## Mo₃Nb₂Ta (Amm2)
MS-B86bl results
remark: doubtful: it includes the strain energy of another functional's geometry
enthalpy of formation: -0.10 eV atom⁻¹

## Cr (Pm-3n), Mg substituting for Cr (12-fold site), 12.5% Mg
WC results
density of states N(E) averaged over approximately EF ± 0.4 eV: 0.858 states/eV per atom

## Cu₂Sc₅ (C2/c), neutral V(Sc) center (next to 4 Cu and 8 Sc), 28-atom cell
r2SCAN meta-GGA results
mean outward displacement of first-shell atoms from the defect site: -0.066 Å
displacement d_max of the most displaced host atom: 0.486 Å

## KCdSbCl6 (P312), (11-20) surface, 13.7 Å film
N12-SX results
calculated lowest direct bandgap: 4.318 eV

## HfPt₂S₁₀Sn₂ (P3m1)
r2SCAN+rVV10 results
cell length a: 3.607 Å
unit-cell parameter c: 28.08 Å

## MgPbSe₂ (C2/m), P(Se) center (next to 3 Mg and 3 Pb), 1 in 16
r2SCAN meta-GGA results
cell length a: 13.64 Å
length of lattice vector b: 4.094 Å
unit-cell parameter c: 7.232 Å
average of the 6 shortest interatomic distances from the doping site: 2.789 Å
change in average atomic volume: -1.310 %

## Cs₂NaBiCl₆ (caesium sodium bismuth chloride) (Fm3̄m), neutral V(Cl) center, 30-atom cell
HSE06 hybrid DFT results
calculated widest band gap in the vicinity of the Fermi level: 2.176 eV
calculated HOMO-LUMO energy gap ΔEHL: 1.483 eV
total magnetic moment per cell: 1 Bohr magnetons
maximum local spin moment: 0.362 Bohr magnetons
experiment: undoped Cs2NaBiCl6 (Fm-3m): optical gap 3.42 eV (UV-vis absorption)

## ScNbSi (P4/nmm)
PET-OMAD-S (machine-learned potential) results
remark: without LO-TO splitting
highest optical phonon frequency at Γ: 324 1/cm

## AsK₂Li (Cmcm), neutral As(Li) center, 32-atom cell
GAM results
remark: doubtful
calculated widest band gap in the vicinity of the Fermi level: 0.270 eV

## Ti6Ta2Mo (P-3)
r2SCAN meta-GGA results
density of states N(E) averaged over approximately EF ± 0.2 eV: 0.995 states/eV per atom

## thortveitite-type scandium digermanate, In(Ge) center, 1 in 6
WC results
total magnetic moment per cell: 1 Bohr magnetons
maximum local spin moment: 0.636 Bohr magnetons

## (100)-oriented beta-NOTa surface, 4.9 Å film
r2SCAN meta-GGA results
calculated lowest direct bandgap: 1.628 eV
experiment: bulk NOTa (P21/c): smallest direct gap 2.67 eV (powder, optical)

## BiP₅Rh₉ (P2), far pair
r2SCAN meta-GGA results
density of states N(E) averaged over approximately EF ± 0.4 eV: 0.398 states/eV per atom

## NbPtS₂Se₂ (Pm), 2D form, 5 layers
r2SCAN+D3(BJ)+SOC results
density of states N(E) averaged over approximately EF ± 0.2 eV: 0.517 states/eV per atom

## Ca₂Cu₄Ge₃Pt (P4̄m2), neutral Pt(Ge) center (4-fold site), 30-atom cell, from the pure elements
optB88-vdW results
remark: doubtful: it includes the strain energy of another functional's geometry
formation energy: -0.41 eV

## (101̄0)-oriented CuRh₄Sc₃ surface (R3̄m), 6.4 Å film
SOGGA results
density of states N(E) averaged over approximately EF ± 0.2 eV: 0.578 states/eV per atom

## Pb₂STe (R3̄m), neutral Pb(S) center, 32-atom cell, from the pure elements
DFT (PBEsol) results
formation energy: 2.80 eV

## F₄O₂Rb₂Te (C2/m)
GW (G0W0@r2SCAN) results
calculated lowest direct bandgap: 7.015 eV

## (112̄0)-oriented Cd₃MgSe₃Te surface (P3m1), 10.9 Å film
HISS results
VBM depth below vacuum: 6.24 eV

## Al₂Ru₃TaTi₄ (P4mm), neutral V(Al) center (next to 4 Al, 2 Ru and 8 Ti), 40-atom cell, from the pure elements
DFT (PBEsol) results
formation energy: 1.89 eV

## (110)-oriented InNb₃ surface (P4/mmm), 9.6 Å film
HSE12s results
calculated electronic band gap: 0.00 eV
experiment: bulk InNb3 (Pm-3n): band gap 0 eV (a metal, no gap)

## Hf₂N₅Zr₃ (I4/mmm)
DFT (PBEsol) results
average volume per atom: 11.6 Å3/atom

## Sr2Ir3AgSn4 (P-4m2), neutral Ag-on-Sn antisite (site 1 of 3), 30-atom cell
r2SCAN meta-GGA results
density of states N(E) averaged over approximately EF ± 0.4 eV: 0.569 states/eV per atom

## BiSbV2O8 (I-4)
DFT (PBEsol) results
effective mass of electrons: 0.97 m₀

## Hf3Zr4CN6 (P1), neutral Zr vacancy (site 1 of 4), 28-atom cell, from the pure elements
r2SCAN meta-GGA results
formation energy: 3.06 eV

## AuPdZr₂ (P4/mmm), neutral V(Au) center, 32-atom cell
r2SCAN meta-GGA results
density of states N(E) averaged over approximately EF ± 0.4 eV: 0.991 states/eV per atom

## Co₄Hf₃Zr (R3̄m), neutral V(Hf) center (site 1 of 2), 32-atom cell
r2SCAN+rVV10 results
density of states N(E) averaged over approximately EF ± 0.4 eV: 0.425 states/eV per atom
electron spin polarization in an energy window around EF: 59.02 %
total magnetic moment per cell: 12.97 Bohr magnetons
maximum local spin moment: 1.416 Bohr magnetons

## (0001)-oriented Mo₂Ti₂V surface (R3̄m), 13.5 Å film
HSEsol results
work function φ: 3.49 eV

## YTiSi2O7 (C2), neutral Si vacancy, 33-atom cell
r2SCAN meta-GGA results
total magnetic moment per cell: 1 Bohr magnetons
maximum local spin moment: 0.584 Bohr magnetons

## FeLa₂O₆Pd (R3̄)
DFT (PBEsol) results
remark: not the ground state
frequency of the lowest Γ-point optical mode (negative values denote imaginary frequencies): 62.40 1/cm

## Rb2PdF6 (Fm-3m)
r2SCAN+D3(BJ)-ATM results
calculated lowest direct bandgap: 2.804 eV

## (110)-oriented cubic cadmium(II) selenide surface (F4̄3m), 6.5 Å film
r2SCAN meta-GGA results
average nearest-neighbour interatomic distance: 2.608 Å
geometric slab thickness excluding atomic radii: 4.662 Å
minimum nearest-neighbour distance: 2.589 Å